Simulation summary

Formula  Symmetry  System  Theory  Remark  Result  observed
MoNbN₂  P6₃/mmc  -  LDA  -  D_calc 8.970 g/cm^3; nearest-neighbor distance averaged over all atoms 2.152 angstrom; cell parameter a 2.848 angstrom; lattice constant c 11.43 angstrom; mean distance d_avg of the 6 nearest atoms from the Nb site 2.233 angstrom  -
ordered CdSe₀.₅Te₀.₅  P4̄m2  -  GW (G0W0@PBE)  -  calculated VBM–CBM gap 0.9 eV  -
Fe6PtNi  P4/mmm  -2.25% biaxial strain in the (110) plane  PBEsol  -  cell parameter a 3.928 angstrom; lattice constant c 6.045 angstrom; D_calc 10.50 g/cm^3; nearest-neighbor distance averaged over all atoms 2.455 angstrom; shortest Ni–neighbor distance in the first coordination shell 2.432 angstrom; longest Ni–neighbour distance in the first coordination sphere 2.432 angstrom  -
Mo₅TaN₆  C2/m  biaxially strained by +2% in the (001) plane  LDA  -  average volume per atom 10 Å^3/atom  -
rock-salt CdTe  Fm3̄m  in the unit cell of HgTe  PBE  -  electronic DOS in a window of about ±0.2 eV centered on the Fermi energy 0.446 states/eV per atom; average band velocity magnitude at E_F 5.300 10⁵ m/s; modulus of rigidity (Hill average) 17.98 GPa; isotropic Young's modulus in the Voigt–Reuss–Hill (VRH) scheme 47.47 GPa; C11 75.94 GPa; C12 28.08 GPa  unstrained CdTe (F-43m): shear modulus = 14.2 GPa; unstrained CdTe (zincblende, F-43m): Young's modulus = 37 GPa
Zr2NbN3  P-3m1  -  MS2  doubtful: it includes the strain energy of another functional's geometry  E_f -1.6 eV atom⁻¹  -
ordered In₀.₅Ga₀.₅N  P3m1  at a pressure of 9 GPa  PET-OMAD-S (machine-learned potential)  -  softest optical mode frequency at q = 0 (negative if unstable) 91.06 cm^-1  -
ZrSi₇C₈  P3m1  -  GLLB-SC  -  calculated E_g (direct) 1.481 eV  -
ordered HgS₀.₅Se₀.₅  P3m1  -  PBEsol  -  average volume per atom 27 Å^3/atom  -
Al₅ScN₆  R3  biaxially strained by +3% in the (112̄0) plane  LDA  -  cell parameter a 5.595 angstrom; lattice constant c 15.23 angstrom; D_calc 3.274 g/cm^3; nearest-neighbor distance averaged over all atoms 1.908 angstrom; shortest N–neighbor distance in the first coordination shell 1.872 angstrom; longest N–neighbour distance in the first coordination sphere 2.081 angstrom  -
AlCo₂Ce₂As  P4mm  -  PET-OMat-S (machine-learned potential)  -  bulk modulus B_0 58 GPa  -
WHfSbP  Imm2  -  PBEsol  -  calculated VBM–CBM gap 0.0 eV  -
ordered Ga₀.₂Al₀.₈P₀.₂As₀.₈  R3m  -  GFN1-xTB (tight binding)  -  average volume per atom 22 Å^3/atom  -
Ga₂InN₃  P3m1  -  PW91  -  calculated VBM–CBM gap 0.5 eV  -
Al₂MgO₄  Imma  biaxially strained by -1.2% in the (010) plane  rigid-ion Morse (force field)  without LO-TO splitting  maximum zone-center phonon frequency (no LO-TO splitting) 892 cm^-1  unstrained Al2MgO4 (cubic spinel, Fd-3m): highest zone-centre phonon = 768 cm⁻¹ (single crystal, confocal Raman)
Sn₂SiGe₃  P3m1  -  GFN1-xTB (tight binding)  -  modulus of rigidity (Hill average) 17.99 GPa; isotropic Young's modulus in the Voigt–Reuss–Hill (VRH) scheme 49.36 GPa; C11 84.18 GPa; C12 61.19 GPa; C13 41.71 GPa; C33 122.0 GPa  -
ordered Mg₀.₂Zn₀.₈O  R3m  at a pressure of 10 GPa  PBEsol  -  calculated VBM–CBM gap 1.0 eV  Mg0.2Zn0.8O (wurtzite, P63mc): band gap = 3.58 eV (film, 300 K, UV-Vis transmittance and reflectance)
GaCaGeH  P3m1  -  PBEsol  -  softest optical mode frequency at q = 0 (negative if unstable) 146.7 cm^-1  -
ordered Ga₀.₇₅Al₀.₂₅N  P3m1  -  BLYP+D3  -  hole eff. mass (directional harmonic avg.) 0.544 m₀  -
TiSiC2  R3m  -1% biaxial strain in the (0001) plane  HSEsol  -  calculated E_g (direct) 2.147 eV  -
wurtzite BP  -  -  PBEsol  -  elastic Debye temperature θ_D 1067 K  BP (F-43m): Debye temperature = 985 K
NbTaCN  P3m1  uniaxially strained by -0.5% along [11̄00]  PBE  -  cell parameter a 2.996 angstrom; lattice constant c 5.751 angstrom; D_calc 11.10 g/cm^3; nearest-neighbor distance averaged over all atoms 2.242 angstrom; shortest C–neighbor distance in the first coordination shell 2.237 angstrom; longest C–neighbour distance in the first coordination sphere 2.245 angstrom  -
CaSi₂  Fm3̄m  -  revPBE  -  electronic DOS in a window of about ±0.2 eV centered on the Fermi energy 0.471 states/eV per atom; relative total energy (R3̄m phase taken as zero) 887.5 meV atom⁻¹  -
Nb₂Zr₂HfN₅  I4mm  -  SevenNet-l3i5 (machine-learned potential)  -  average volume per atom 12 Å^3/atom  -